Calculations on Os4Sb4TeS3 (P1) with GGA-PBEsol yield a volume of 19.3 Å³/atom.
Calculations on a neutral Al vacancy defect (site 2 of 3) in Al3In3N4P2 (P1) (24-atom cell) with LDA (remark: doubtful: the moment doesn't fit the electron count, so bands are partly filled on this k-mesh) yield a theoretical largest energy gap near the Fermi level of 0.264 eV and a theoretical E_LUMO − E_HOMO of 0.000 eV.
With EAM (force field), we obtain for Au2Pt7 (P-31m) a lowest zone-centre optic mode frequency (negative when imaginary) of 51.51 cm^-1.
Calculations on delta-Al3Pd2 (P-3m1) with optB88-vdW yield a density of electronic states g(E) within roughly 0.4 eV on either side of the Fermi level of 0.238 states/eV per atom.
Calculations on a neutral Nb vacancy defect in SnNbTi2 (P4/mmm) (32-atom cell) with r2SCAN+SOC yield a density of electronic states g(E) within roughly 0.4 eV on either side of the Fermi level of 0.833 states/eV per atom.
Calculations on an As dopant on a Si site in zinc silicate (Zn2SiO4) (I-42d) (1 in 6) with r2SCAN+D4+SOC yield a substitutional energy of 6.73 eV.
With HSE, we obtain for PdTeI(001) (P42/mmc) (8.4 Å film) (remark: doubtful: it includes the strain energy of another functional's geometry) a surface energy of 0.16 J m⁻².
With HSE, we obtain for GeSi6 (I41/amd) a theoretical largest energy gap near the Fermi level of 1.077 eV and a theoretical E_LUMO − E_HOMO of 1.077 eV.
Calculations on a Bi dopant on a Ge site in K3H2GeNO3 (P-1) (1 in 4) with r²SCAN yield a theoretical largest energy gap near the Fermi level of 2.086 eV and a theoretical E_LUMO − E_HOMO of 0.963 eV.
Calculations on a neutral Ni vacancy in RuNiCu (P3m1) (27-atom cell) with HSE yield a density of electronic states g(E) within roughly 0.4 eV on either side of the Fermi level of 0.750 states/eV per atom.
With r²SCAN, we obtain for Al4GaAs3Sb2(100) (I-4m2) (8.3 Å film) a surface energy of 0.69 J m⁻².
Calculations on Bi2SrBaLi2(11-20) (P-3m1) (9.9 Å film) with LDA (remark: doubtful: it includes the strain energy of another functional's geometry) yield a surface energy of 0.70 J m⁻².
Calculations on NiPd2Co6 (C2/m) with PET-OMat-S (machine-learned potential) yield a heat of formation of 0.04 eV/atom.
Calculations on a neutral Cd vacancy defect (site 5 of 5) in Cd5PbS2Se4 (Cm) (36-atom cell, from the pure elements) with r2SCAN+rVV10 (remark: doubtful: it includes the strain energy of another functional's geometry) yield an E_form of 3.08 eV.
With EAM (force field), we obtain for Al8Cu (I4/mmm) a Hill shear modulus of 37.54 GPa, an E_VRH of 100.7 GPa, a single-crystal elastic constant C11 of 163.1 GPa, a single-crystal elastic constant C12 of 57.48 GPa, a single-crystal elastic constant C13 of 92.61 GPa and a single-crystal elastic constant C33 of 139.2 GPa.
With AM05, we obtain for a Bi dopant on a Mg site in chalcopyrite magnesium silicon arsenide (I-42d) (1 in 16) a theoretical largest energy gap near the Fermi level of 0.594 eV and a theoretical E_LUMO − E_HOMO of 0.000 eV. When undoped MgSiAs2 (I-42d) is measured, the optical gap is 1.83 eV (at an unstated temperature).
With PET-OMat-S (machine-learned potential), we obtain for Al10Ru5Mn (I4mm) a heat of formation of -0.60 eV/atom.
With HSE, we obtain for SnPdRhHf(110) (F-43m) (4.6 Å film) a theoretical bandgap energy of 0.00 eV.
With HSE, we obtain for InAgIrMg(110) (F-43m) (4.6 Å film) (remark: doubtful: it includes the strain energy of another functional's geometry) a surface energy of 1.00 J m⁻².
Calculations on MnSiGe (Fmm2) with HSE yield a density of electronic states g(E) within roughly 0.4 eV on either side of the Fermi level of 0.287 states/eV per atom, a spin polarization near the Fermi level of -1.60 % and a maximum site-projected spin moment of 2.479 μB.
Calculations on the neutral Sr self-interstitial in Sr2Cs2AsSb (P4mm) (24-atom cell, from the pure elements) with HSE (remark: doubtful: it includes the strain energy of another functional's geometry) yield an E_form of 1.64 eV.
With HSE, we obtain for Y2Sc6AlGaN10 (C2) a heat of formation of -1.69 eV/atom.
Calculations on a Sb dopant on a S site (site 1 of 3) in Zn4Cd2S3Se3 (P3m1) (1 in 12) with AM05 (remark: doubtful: it includes the strain energy of another functional's geometry) yield a substitutional energy of 2.50 eV.
With GGA-PBEsol, we obtain for Hf5CN4 (I4/mmm) (remark: doubtful) a density of electronic states g(E) within roughly 0.4 eV on either side of the Fermi level of 0.252 states/eV per atom.
Calculations on a Bi dopant on a Sn site (5-fold site) in Sn2Rh2Sr (Cmme) (1 in 12) with N12 (remark: doubtful: it includes the strain energy of another functional's geometry) yield a substitutional energy of 0.72 eV.
With GGA-PBEsol, we obtain for Ge substituting for Ga (site 5 of 5) in Ga5Al2Sb7 (Cm) (1 in 15) a length of lattice vector a of 7.533 Å, a unit cell dimension b of 4.354 Å, a lattice parameter c of 24.81 Å, a mean dopant–neighbour distance over the 4 closest atoms of 2.698 Å and a lattice volume change on a per-atom basis of 0.810 %.
With r2SCAN+D3(BJ)-ATM, we obtain for As substituting for S in CsAuS (Cmcm) (1 in 8) a total spin moment per cell of 1 μB and a maximum site-projected spin moment of 0.349 μB.
With PBEsol+DMFT, we obtain for a Fe dopant on a Pt site in L12 Cu3Pt (11.1% Fe) a largest screened d-shell local moment in the paramagnetic phase of 2.632 μB and a maximum instantaneous local moment of a d shell of 2.758 μB.
With SG4, we obtain for Sn2Si4CGe5 (R3) (remark: doubtful: it includes the strain energy of another functional's geometry) a heat of formation of 0.22 eV/atom.
Calculations on strontium aluminum niobate (Sr2AlNbO6) (I4/m) with HSE yield a theoretical largest energy gap near the Fermi level of 4.584 eV and a theoretical E_LUMO − E_HOMO of 4.584 eV.
With r2SCAN+rVV10, we obtain for the (11-20) surface plane of potassium hexafluoroiridate(V) (KIrF6) (R-3m) (7.6 Å film) an E_vac − E_VBM of 7.40 eV.
With GGA-PBEsol, we obtain for Zn substituting for In (next to 12 Cu, 3 Hf and 1 In) in HfCu8In3 (Cm) (1 in 9) a density of electronic states g(E) within roughly 0.4 eV on either side of the Fermi level of 0.250 states/eV per atom.